Simulation summary

MgZn5Te6 (P3m1), (10-10) biaxial strain, ε = +1.6% by DFT (PBEsol) -> average volume per atom 29.3 Å³/atom
NaCN (Pnma) by DFT (PBEsol) -> average volume per atom 26.4 Å³/atom
WCo5 (P-62m) by SevenNet-0 (machine-learned potential) -> average volume per atom 11.3 Å³/atom
TiV2MoS6 (R3) by HSE06 hybrid DFT -> average volume per atom 15.9 Å³/atom
BeZnS2 (P3m1), -1% uniaxial strain along [1-100] by MACE-MPA-0 (machine-learned potential) -> average volume per atom 17.3 Å³/atom
Li2TeIBr5 (Cm), [100] axis strained uniaxially by -2% by PBEsol+D3(BJ) -> average volume per atom 26.1 Å³/atom
HgCdSe2 (Cm), under 4 GPa by DFT (PBEsol) -> average volume per atom 26.7 Å³/atom
RhPt (P4/nmm) by HSE06 hybrid DFT -> average volume per atom 14.3 Å³/atom
Au3GaSb2 (I4/mmm) by r2SCAN meta-GGA -> average volume per atom 22.4 Å³/atom
Cd6S5Se (P3m1) by PET-MAD-S 1.6 (machine-learned potential) -> average volume per atom 25.9 Å³/atom
CaMg5P4 (P-3m1), +2.4% biaxial strain in the (0001) plane by PBEsol+D3 -> average volume per atom 20.7 Å³/atom
wurtzite AlN (P63mc), +0.5% uniaxial strain along [0001] by r2SCAN meta-GGA -> average volume per atom 10.4 Å³/atom; vs lab value: unstrained AlN (P63mc): volume 10.43 Å³/atom (diffraction)
MgCd3Hg2S6 (P3m1) by DFT (PBEsol) -> average volume per atom 24.6 Å³/atom
In2Al3As3P2 (Imm2) by r2SCAN meta-GGA -> average volume per atom 24.0 Å³/atom
HfNb2C2 (C2/m) by HISS -> average volume per atom 13.6 Å³/atom
LiO (P42/mnm), [100] axis strained uniaxially by +1.6% by r2SCAN meta-GGA -> average volume per atom 9.6 Å³/atom; vs lab value: unstrained LiO (P63/mmc): volume 8.47 Å³/atom (diffraction)